Computed values

crystal & symmetry & case & functional & result & measured \\
\hline
intermetallic Sr$_5$Bi$_3$ & P6$_3$/mcm & Ge$_{Bi}$, site fraction 1/12 & r2SCAN & lattice parameter along the a axis 9.716 Å; lattice constant c 7.532 Å; average bond length at the dopant site (11 nearest neighbors) 3.645 Å; volume change per atom -0.893 % & - \\
AlB2-type TaB$_2$ & P6/mmm & - & r2SCAN & lattice parameter along the a axis 3.091 Å; lattice constant c 3.304 Å & a = 3.098 Å (hexagonal) \\
high-temperature hexagonal BaAl$_2$O$_4$ & - & Pb$_{Al}$, dopant: Pb, 8.33% & HSE06 & lattice parameter along the a axis 5.292 Å; lattice constant c 8.817 Å; average bond length at the dopant site (4 nearest neighbors) 2.115 Å; volume change per atom 2.453 % & - \\
SnGe$_2$Si$_4$ & Cm & Sb$_{Sn}$ (next to 4 Si), site fraction 1/6 & r2SCAN & lattice parameter along the a axis 6.945 Å; lattice parameter b 4.004 Å; lattice constant c 23.05 Å; average bond length at the dopant site (4 nearest neighbors) 2.577 Å; volume change per atom -0.068 % & - \\
barium strontium scandium oxide (BaSr$_2$Sc$_2$O$_6$) & I4/mmm & Bi$_{Sr}$, site fraction 1/6 & r2SCAN & lattice parameter along the a axis 4.098 Å; lattice constant c 20.70 Å; mean dopant–nearest-neighbour distance 2.140 Å; volume change per atom 0.150 % & - \\
MgBeSi$_2$P$_4$ & I$\bar{4}$ & Sn$_{Si}$ (site 2 of 2), site fraction 1/10 & r2SCAN & lattice parameter along the a axis 5.395 Å; lattice constant c 10.46 Å; average bond length at the dopant site (4 nearest neighbors) 2.505 Å; volume change per atom 1.674 % & - \\
Ga3Al5As3Sb5 & Cm & - & r2SCAN & lattice parameter along the a axis 7.325 Å; lattice parameter b 4.230 Å; lattice constant c 27.76 Å & - \\
Mg2Zn3Se2Te3 & Cm & In substituting for Zn (site 1 of 3), 1 in 9 & r2SCAN & lattice parameter along the a axis 7.460 Å; lattice parameter b 4.304 Å; lattice constant c 17.94 Å; average bond length at the dopant site (4 nearest neighbors) 2.918 Å; volume change per atom 2.569 % & - \\
Ti$_3$Ir$_2$CuGaAl$_2$ & Amm2 & - & r2SCAN & lattice parameter along the a axis 2.987 Å; lattice parameter b 12.41 Å; lattice constant c 7.186 Å & - \\
Pb6SnS7 & R-3 & - & r2SCAN & lattice parameter along the a axis 11.14 Å; lattice constant c 10.31 Å & - \\
NbMoCN & P$\bar{6}$m2 & Ti$_{Mo}$, site fraction 1/8 & r2SCAN & lattice parameter along the a axis 2.957 Å; lattice constant c 11.38 Å; average bond length at the dopant site (6 nearest neighbors) 2.192 Å; volume change per atom 0.442 % & - \\
montroydite (HgO) & Pnma & - & r²SCAN+rVV10 & lattice parameter along the a axis 6.641 Å; lattice parameter b 5.485 Å; lattice constant c 3.517 Å & a = 6.613, b = 5.521, c = 3.522 Å (diffraction, on the paper's own axes) \\
intermetallic Pd$_4$Ag$_5$Sn$_3$ & P3m1 & - & r2SCAN & lattice parameter along the a axis 3.107 Å; lattice constant c 26.43 Å & - \\
SbP & P$\bar{1}$ & - & rVV10 & lattice parameter along the a axis 3.252 Å; lattice parameter b 5.648 Å; lattice constant c 6.259 Å & - \\
hexagonal perovskite RbCoCl$_3$ & - & - & HSE06 & lattice parameter along the a axis 7.127 Å; lattice constant c 6.040 Å; density 3.135 g/cm³; ⟨d$_{NN}$⟩ 2.678 Å; shortest interatomic distance d$_{min}$ 2.456 Å & a = 6.93, c = 5.951 Å (1.5 K, neutron powder diffraction) \\
Y3Pt2Au3 & P31m & Gd substituting for Y, 1 in 9 & PBEsol & lattice parameter along the a axis 7.243 Å; lattice constant c 3.659 Å; average bond length at the dopant site (10 nearest neighbors) 3.055 Å; volume change per atom 0.244 % & - \\